DFT results

Cu2GeSeS2 in Cc by SOGGA → volume 19 Å^3/atom
ordered Mg0.2Hg0.8S0.6Te0.4 in R3m, #160 by PET-OMat-S (machine-learned potential) → volume 30 Å^3/atom
ordered MgGa0.5Al1.5O4 in R3m, #160, (10-10) in-plane biaxial strain of -2.4% by GGA-PBEsol → volume 9 Å^3/atom
ordered Sn2PbS0.5Te2.5 in P3m1, #156 by MACE-MPA-0 (machine-learned potential) → volume 32 Å^3/atom
KLaHf2O6 in Amm2, #38 by GGA-PBEsol → volume 14 Å^3/atom
MoW6Al in R-3m, #166 by optB88-vdW → volume 16 Å^3/atom
CsIBr in C2/m, #12, C2/m ordered phase, 100% dissimilar pairs by HSE → volume 53 Å^3/atom
ordered CdGe0.5Si0.5N2 in I-42m, #121, (001) in-plane biaxial strain of +3% by r²SCAN → volume 13 Å^3/atom
CaSeO4 in I41/a by r²SCAN → volume 12 Å^3/atom
Al4As3Sb in P-4m2 by rSCAN → volume 24 Å^3/atom
CaCu2Ga in R-3m, #166 by GGA-PBEsol → volume 19 Å^3/atom
LuTaSe4 in P2/c, #13, external pressure of 1 GPa by r²SCAN → volume 24 Å^3/atom
ordered In0.8Al0.2P0.6Sb0.2As0.2 in P1, #1 by PET-MAD-S 1.6 (machine-learned potential) → volume 27 Å^3/atom
Ti2Cu3 in P4/nmm, +2.4% biaxial strain in the (001) plane by r²SCAN → volume 14 Å^3/atom; vs experiment: unstrained Ti2Cu3 (P4/nmm): volume = 13.67 Å³/atom (diffraction)
KUF6 in R-3 by GGA-PBEsol → volume 17 Å^3/atom
TiPdHg2 in P4/mmm, #123 by AM05 (remark: not the ground state) → volume 18 Å^3/atom